Simulation summary

crystal  space group  system  experiment  theory  remark  result
Ti2CN  P4/mmm  at 6 GPa  -  DFT (PBEsol)  -  electronic density of states near the Fermi level (within about 0.2 eV) 0.302 states/eV per atom; mean carrier speed at the Fermi energy 6.176 10⁵ m/s
Ti6InPb  P-6m2  -  -  PET-OMAD-S (machine-learned potential)  -  average volume per atom 18 Å3/atom
InGaS2  P-6m2  +4.5% biaxial strain parallel to (0001), zero out-of-plane strain  -  optB88-vdW  without LO-TO splitting  top zone-centre optical mode 283 cm^-1
Cd3In  Pm-3m  -  -  r2SCAN meta-GGA  -  average volume per atom 23 Å3/atom
bismuth ferrite (BiFeO3)  R3c  ferromagnetic (0001) planes stacked antiferromagnetically  BiFeO3 (rhombohedrally distorted perovskite, R3c): ordered moment 4.11 μB (single crystal, for Fe)  DFT (PBEsol)  -  largest atomic spin magnetic moment 3.618 Bohr magnetons
cubic STO  -  3 GPa  -  DFT (PBE)  doubtful  hole conductivity effective mass (directional harmonic mean) 1.138 mₑ
copper indium diselenide (CuInSe2)  P-4m2  -  CuInSe2 (chalcopyrite, I-42d): density 5.77 g/cm³  r2SCAN meta-GGA  -  lattice parameter a 4.126 Å; c lattice constant 5.777 Å; D_calc 5.678 g cm⁻³; avg. NN distance rNN 2.474 Å; shortest Se nearest-neighbour distance 2.425 Å; largest Se–ligand distance in the first coordination shell 2.619 Å
RuIr3O8  R-3  -2.4% biaxial strain parallel to (0001), zero out-of-plane strain  -  DFT (PBE)  -  strain energy 26.86 meV per atom; half-trace of the in-plane stress tensor (compression negative) -18.81 GPa
La4Al3FeO12  Im-3m  -  -  DFT (PBE)  -  D_calc 6.617 g cm⁻³; avg. NN distance rNN 2.059 Å
ZrTiN2  P4/mmm  ε_[001] = -0.5%, uniaxial  -  r2SCAN meta-GGA  -  electronic density of states near the Fermi level (within about 0.2 eV) 0.411 states/eV per atom
Mg6ZnO7  R-3m  -  -  DFT (PBE)  -  calculated VBM–CBM gap 3.6 eV
TaVO5  Pm  -  -  r2SCAN meta-GGA  doubtful  electron band mass 1.06 mₑ